Computed values

Q: What does rev-vdW-DF2 give for Sc2Ge2Te5 [#164] (+1% isotropic strain within the (0001) plane)?
A: The volume is 28.9 Å³/atom.

Q: What does DFT (PBEsol) give for MnCo2 [P-3m1] (-1% uniaxial strain along [1-100])?
A: The volume is 10.0 Å³/atom.

Q: What does PET-OMat-S (machine-learned potential) give for CrB-type CaSi [#63]?
A: The volume is 23.8 Å³/atom.
When CaSi (Cmcm) is measured, the volume is 24.22 Å³/atom (diffraction).

Task: estimate the DFT (PBE) result for ordered Ta0.5Nb0.5N [#174] (-2.4% isotropic strain within the (0001) plane).
Answer: volume 11.1 Å³/atom

Q: What does DFT (LDA) give for CdInGe [F-43m]?
A: The volume is 23.7 Å³/atom.

Q: What does SevenNet-0 (machine-learned potential) give for In3GaN3As [#156] (remark: doubtful: it relaxed to a cell whose proportions differ from the given one's by over 8%)?
A: The volume is 17.4 Å³/atom.

Task: estimate the MACE-MPA-0 (machine-learned potential) result for AgNi4In [P-6m2].
Answer: volume 13.8 Å³/atom

Task: estimate the rev-vdW-DF2 result for WVSeTe3 [P3m1].
Answer: volume 24.0 Å³/atom

Task: estimate the MACE-MPA-0 (machine-learned potential) result for 1T-PdTe2 (pressurized to 3 GPa).
Answer: volume 24.1 Å³/atom
Experiment gives PdTe2 (P-3m1) at ambient pressure a volume of 23.90 Å³/atom (113 K, diffraction).

Q: What does DFT (PBE) give for Sn3SeTe2 [#164]?
A: The volume is 31.1 Å³/atom.

Q: What does rev-vdW-DF2 give for ordered MoSe1.5Te0.5 [#156] (pressurized to 4 GPa)?
A: The volume is 20.1 Å³/atom.

Q: What does MACE-MPA-0 (machine-learned potential) give for CdSnO3 (cadmium tin oxide) [#12] (-3% isotropic strain within the (010) plane)?
A: The volume is 13.9 Å³/atom.

Q: What does PBE+D3(BJ) give for ordered W0.75Mo0.25Se2 [#25] (+4.5% isotropic strain within the (010) plane)?
A: The volume is 21.3 Å³/atom.

Q: What does MACE-MPA-0 (machine-learned potential) give for WSnSi (tungsten tin silicide) [#63]?
A: The volume is 16.3 Å³/atom.

Q: What does DFT (PBEsol) give for TaTiCo6 intermetallic [#187]?
A: The volume is 11.3 Å³/atom.

Q: What does DFT (PBE) give for Mg3ZnO4 [Pm-3m] (-1.6% biaxial strain in the (001) plane)?
A: The volume is 9.6 Å³/atom.

Task: estimate the SevenNet-l3i5 (machine-learned potential) result for Li4VH4 (lithium vanadium hydride) [#87] (remark: not the ground state; doubtful: it relaxed to a cell whose proportions differ from the given one's by over 8%).
Answer: volume 8.3 Å³/atom

Q: What does GFN1-xTB (tight binding) give for GeSi2 [#156]?
A: The volume is 22.7 Å³/atom.

Q: What does PET-OMat-S (machine-learned potential) give for LaFe2BiO6 (lanthanum iron bismuth oxide) [#155]?
A: The volume is 12.4 Å³/atom.

Q: What does DFT (PBEsol) give for monoclinic ZrO2 [#14] (-1.6% isotropic strain within the (010) plane)?
A: The volume is 11.4 Å³/atom.
In experiments on unstrained ZrO2 (P21/c), the volume is 11.88 Å³/atom (diffraction).

Task: estimate the DFT (LDA) result for ZrSe2 (zirconium selenide) [#164].
Answer: volume 23.6 Å³/atom

Task: estimate the r²SCAN+rVV10 result for PbSe [I4/mmm].
Answer: volume 29.0 Å³/atom
When PbSe (Fm-3m) is measured, the volume is 28.71 Å³/atom (diffraction).

Task: estimate the PET-MAD-S 1.6 (machine-learned potential) result for WGeSi [#107].
Answer: volume 14.2 Å³/atom

Task: estimate the DFT (PBE) result for Pb2BiNbO6 (lead bismuth niobium oxide) [#38].
Answer: volume 18.1 Å³/atom

Q: What does DFT (PBEsol) give for Cr3Si-type Nb3Sb?
A: The volume is 17.9 Å³/atom.
In the lab, it shows a volume of 18.24 Å³/atom (diffraction).

Q: What does SevenNet-0 (machine-learned potential) give for Fe2Co5Ni3 intermetallic [#156]?
A: The volume is 10.5 Å³/atom.

Task: estimate the GFN1-xTB (tight binding) result for ordered Al0.75Ga0.25As [#215] (+3% isotropic strain within the (111) plane).
Answer: volume 23.1 Å³/atom

Q: What does DFT (PBE) give for ordered GaP0.2As0.8 [#82] (-1.5% isotropic strain within the (001) plane)?
A: The volume is 22.7 Å³/atom.

Q: What does DFT (PBE) give for CoCuC2 [Amm2] (at 3 GPa) (remark: doubtful: the run may have ended in a false, metastable or unconverged electronic or spin state)?
A: The volume is 8.4 Å³/atom.

Task: estimate the DFT (PBEsol) result for TiMoS3 (titanium molybdenum sulfide) [#11].
Answer: volume 16.1 Å³/atom

Task: estimate the DFT (PBEsol) result for MgCd5S6 [P3m1].
Answer: volume 24.4 Å³/atom

Task: estimate the SevenNet-0 (machine-learned potential) result for Ca6SnPbO2 [Fm-3m].
Answer: volume 23.0 Å³/atom